First-principles data

We ran DFT (LDA) on ScPd2Cu in P4/mmm, No. 123 (remark: without LO-TO splitting) and found that its ω_max(Γ) is 246 1/cm.
When Ag2Zn2In2TeSe5 in P1 is calculated with HISS, the volume per atom is 27.0 Å³/atom.
When Ca4MgTe5 in Immm, No. 71 (-1% biaxial strain in the (001) plane) is calculated with mBJ, the theoretical bandgap is 2.10 eV.
We ran DFT-HSE06 on Hf2SiGeO8 in I-4m2, No. 119 and found that its theoretical bandgap is 6.87 eV.
We ran LAK on CsLiCdSe2 in I-4m2, No. 119 and found that its hole eff. mass (directional harmonic avg.) is 0.752 m_0.
When MgBiSbF12 in P1, No. 1 is calculated with rVV10, the volume per atom is 13.7 Å³/atom.
We ran PBE0 on CaO3 in Aea2, No. 41 (+1.5% biaxial strain in the (001) plane) and found that its theoretical bandgap is 5.34 eV.
We ran DFT-PBEsol on GaAl2As2Bi in Cm and found that its volume per atom is 25.5 Å³/atom.
We ran HSE06+D3(BJ) on HfO2 (hafnium(IV) oxide) in P-3m1, No. 164 (remark: without LO-TO splitting) and found that its ω_max(Γ) is 577 1/cm. Experimentally, HfO2 (P21/c) has a highest zone-centre phonon of 773 cm⁻¹ (Raman scattering).
When Ga4AlBP6 in P3m1, No. 156 is calculated with GFN1-xTB (tight binding), the stiffness matrix element C44 is 36.79 GPa, the Poisson's ratio (Hill) is 0.287, the Vickers hardness H_V from an empirical formula is 5.845 GPa, the aggregate compressional wave velocity V_P is 6.192 km/s, the transverse wave speed c_T in a polycrystalline solid is 3.385 km/s and the elastic Debye temperature θ_D is 410.1 K.
We ran PBEsol0 on CdInPS in R3m, No. 160 and found that its theoretical bandgap is 2.07 eV.
When tetragonal strontium molybdate(VI) is calculated with DFT-HSE06, the theoretical bandgap is 5.22 eV.
When AgZn2AlS2O2 in Fmm2, No. 42 is calculated with DFT-PBEsol, the volume per atom is 15.6 Å³/atom.
We ran DFT-PBEsol on La2PbTiO6 in R-3, No. 148 and found that its elastic Debye temperature θ_D is 330.8 K.
When LaAu in Cmcm, No. 63 is calculated with DFT-r2SCAN, the volume per atom is 27.7 Å³/atom.
We ran PET-OMAD-S (machine-learned potential) on Mg6Bi2N in Fm-3m, No. 225 and found that its formation energy is -0.36 eV/atom.
When ScZrZn6 in P-6m2, No. 187 (on the lattice of YZrZn6) is calculated with DFT-r2SCAN, the theoretical bandgap is 0.00 eV.
We ran DFT (LDA) on Sn3Hg2PbS6 in P-31m, No. 162 and found that its formation energy is -0.36 eV/atom.
We ran DFT-PBEsol on CaAgP in P63/mmc, No. 194 and found that its maximum zone-centre vibrational frequency of the computational cell is 315.1 1/cm.
When Sn3Ge8Si in P3m1, No. 156 is calculated with DFT (LDA), the bulk modulus B is 63 GPa.
We ran DFT-PBEsol on cubic trivanadium silicide (-0.8% uniaxial strain along [111]) and found that its average DOS within approximately ±0.2 eV of the Fermi level is 1.531 states/eV per atom, its elastic strain energy is 0.268 meV per atom and its uniaxial stress (+ tensile, − compressive) is -1.272 GPa.
When tetra-auricupride (AuCu) (-1.6% uniaxial strain along [001]) is calculated with PET-OMat-S (machine-learned potential), the elastic strain energy is 0.220 meV per atom and the uniaxial stress (+ tensile, − compressive) is -0.284 GPa.
We ran r2SCAN+D3(BJ) on As2SSe2 in C2/m (remark: without LO-TO splitting) and found that its ω_max(Γ) is 338 1/cm.
We ran optB88-vdW on PdB4 in R-3m, No. 166 and found that its average DOS within approximately ±0.2 eV of the Fermi level is 0.122 states/eV per atom.
When CdZn3Se3Te in R3m, No. 160 is calculated with DFT-HSE06, the formation energy is -0.76 eV/atom.
We ran DFT-PBEsol on SrMgAuSiGe in C2221, No. 20 and found that its aggregate compressional wave velocity V_P is 4.374 km/s, its transverse wave speed c_T in a polycrystalline solid is 2.549 km/s and its elastic Debye temperature θ_D is 307.1 K.
When CsNaOsO4 in I-4, No. 82 (-1% biaxial strain in the (100) plane) is calculated with DFT-r2SCAN, the lowest zone-centre optic mode frequency (negative when imaginary) is 72.15 1/cm, the ε_∞ (isotropic average) is 2.470 and the long-wavelength index of refraction (isotropic average) is 1.572.
We ran PET-OMat-S (machine-learned potential) on V6PtNi in Pm-3, No. 200 and found that its volume per atom is 13.4 Å³/atom.
When V3PtS3Se5 in P3m1 is calculated with PBEsol+DMFT, the largest persistent d-electron local moment in the paramagnet is 0.791 μ_B, the largest instantaneous d-electron local moment is 1.939 μ_B and the ratio of the quasiparticle effective mass to the band mass is 1.712.
We ran DFT-PBEsol on Ba4SrAu2S7O in Cm (remark: doubtful: the gap is so narrow that the bands may be inverted) and found that its m_e* is 0.37 m_0.
We ran DFT-PBEsol on rhombohedral potassium metaniobate in R3m, No. 160 (+4.5% uniaxial strain along [11-20]) (remark: without LO-TO splitting) and found that its ω_max(Γ) is 593 1/cm. When unstrained KNbO3 (R3m) is measured, the highest zone-centre phonon is 600 cm⁻¹ (A1(TO) frequency).
When TlK4CuO2S in P4/mmm, No. 123 is calculated with HISS+SOC (remark: without LO-TO splitting), the ω_max(Γ) is 620 1/cm.